NaYS₂ (sodium yttrium sulfide) (#166), compare: mixture
functional: PBE
E_g (PBE): 2.31 eV
lab value: NaYS2 (R-3m): band gap 4.01 eV (doped, band edge in photoluminescence excitation)

Sc₃CNF₂ (#11), compare: mixture
functional: PBE
E_g (PBE): 0.50 eV

double perovskite LiBa₂OsO₆, compare: elements
functional: PBE
E_g (PBE): 0.00 eV

Gd(OH)₃·H₂O (#4), compare: mixture
functional: PBE
E_g (PBE): 3.48 eV

scheelite-type sodium periodate, compare: mixture
functional: PBE
E_g (PBE): 1.93 eV

NaIn₂PS₂ (#119), compare: mixture
functional: PBE
E_g (PBE): 1.02 eV

Ni₂Ta₆C₃S₆ (#164), compare: mixture
functional: PBE
E_g (PBE): 0.00 eV

Au₆SeS₃ (#1), compare: mixture
functional: PBE
E_g (PBE): 1.63 eV